First-principles data

According to N12, Mn3Pt7 [C2/m] has a theoretical energy band gap of 0.00 eV.

According to HSE06+D3(BJ), rhombohedral Se2 Zr1 [R-3m] has a theoretical energy band gap of 0.90 eV. When Se2 Zr1 (1T, P-3m1) is measured, the band gap is 1.2 eV.

According to HSE06 hybrid DFT, Mg3Zn2CdS3Se3 [Cm] has a theoretical energy band gap of 2.81 eV.

At the r2SCAN meta-GGA level, CrB-type VB (under uniaxial strain of -1.5% in the [100] direction) shows a theoretical energy band gap of 0.00 eV. In the lab, unstrained VB (Cmcm) shows a band gap of 0 eV (metallic, no gap).

At the r2SCAN meta-GGA level, orthorhombic Au1 Cu2 Ge1 Te4 [Aem2] shows a theoretical energy band gap of 0.00 eV.

According to HSE06 hybrid DFT, trigonal Al2 B6 N5 P3 [P3m1] has a theoretical energy band gap of 1.02 eV.

According to HSE06 hybrid DFT, W2TiMoS8 [Pmm2] has a theoretical energy band gap of 0.00 eV.

According to PBE0, Bi2Sb4SeTe8 [P3m1] has a theoretical energy band gap of 1.00 eV.

According to HISS, tetragonal Li4 O4 Pt1 [I4/m] (remark: doubtful: it relaxed to a cell whose proportions differ from the given one's by over 8%) has a theoretical energy band gap of 1.51 eV.

At the HSE06+D3(BJ) level, Ti3SSe5 [Cm] shows a theoretical energy band gap of 0.00 eV.

According to HSE06 hybrid DFT, rhombohedral As1 Sc2 Te1 [R-3m] (+3% axial strain along [11-20] at fixed cross-section) has a theoretical energy band gap of 0.00 eV.

At the vdW-DF-C09 level, Zr2S2TeSe [Pmc21] shows a theoretical energy band gap of 0.00 eV.

At the PBE0 level, Mg2SiS4 [P-3m1] (-2% uniaxial strain along [11-20]) shows a theoretical energy band gap of 4.09 eV.

According to r2SCAN meta-GGA, infinite-layer CaCuO2 (+1.8% [001]/[100] shear strain) has a theoretical energy band gap of 0.00 eV. In the lab, unstrained CaCuO2 (P4/mmm) shows a band gap of 1.5 eV.

At the ωB97X level, C4H12F4O2Se2Sn2 [P-1] (-2.4% uniaxial strain along [100]) shows a theoretical energy band gap of 9.27 eV.

At the GW (G0W0@r²SCAN) level, BaFeSeO6 [C2] (spins parallel) (remark: doubtful) shows a theoretical energy band gap of 1.94 eV.

According to EV93, B2 MnRh (↑↑↓) has a theoretical energy band gap of 0.00 eV.

At the HISS level, CuMn3Ag2 [Pm] shows a theoretical energy band gap of 0.00 eV.

According to evGW0@r²SCAN, monoclinic B1 Ge1 Li1 S4 [C2] has a theoretical energy band gap of 2.81 eV.

At the DFT (PBEsol) level, LaFeCN [P4/nmm] (at 20 GPa) shows a theoretical energy band gap of 0.00 eV.

According to DFT (PBEsol), cubic Ag3 Pd5 Sn4 Zr4 [P-43m] has a theoretical energy band gap of 0.00 eV.

According to HSE06 hybrid DFT, orthorhombic Ba2 Bi2 Zn1 [Ibam] (under uniaxial strain of +2.4% in the [010] direction) has a theoretical energy band gap of 0.62 eV.

At the HSE06 hybrid DFT level, monoclinic Cd4 Ge1 O8 Si1 [P2/m] ((010) biaxial strain, ε = +1.6%) shows a theoretical energy band gap of 2.18 eV.

At the DFT (PBEsol) level, tetragonal Cu14 Ge1 Mn1 [P4/mmm] shows a theoretical energy band gap of 0.00 eV.

At the TM level, tetragonal C1 Fe2 Ru1 Zn1 [P4/mmm] (10 GPa) shows a theoretical energy band gap of 0.00 eV.

At the DD-RSH-CAM level, orthorhombic ordered In0.4Ga0.6P [Imm2] shows a theoretical energy band gap of 1.94 eV. Measurements on In0.4Ga0.6P (alloy, F-43m) find a band gap of 1.85 eV (approximate; 30-35 nm film made by In ion implantation of GaP(111) and annealing).

At the HSE06 hybrid DFT level, InAl4NAs4 [R3m] shows a theoretical energy band gap of 0.00 eV.

According to HISS, trigonal Cu2 N2 Ti1 [P-3m1] has a theoretical energy band gap of 0.00 eV.

At the AM05 level, hexagonal Hf1 P1 Pd1 [P-62m] shows a theoretical energy band gap of 0.00 eV.

At the HSE06 hybrid DFT level, tetragonal Ag1 Bi1 F1 La1 [P4/nmm] shows a theoretical energy band gap of 0.30 eV.

According to HISS, TaGe2 [Pnma] has a theoretical energy band gap of 0.00 eV. When TaGe2 (phase not stated) is measured, the band gap is 0 eV (metallic, no gap).

According to TPSS, RaN2 [C2/c] (+0.75% biaxial strain in the (010) plane) has a theoretical energy band gap of 0.00 eV.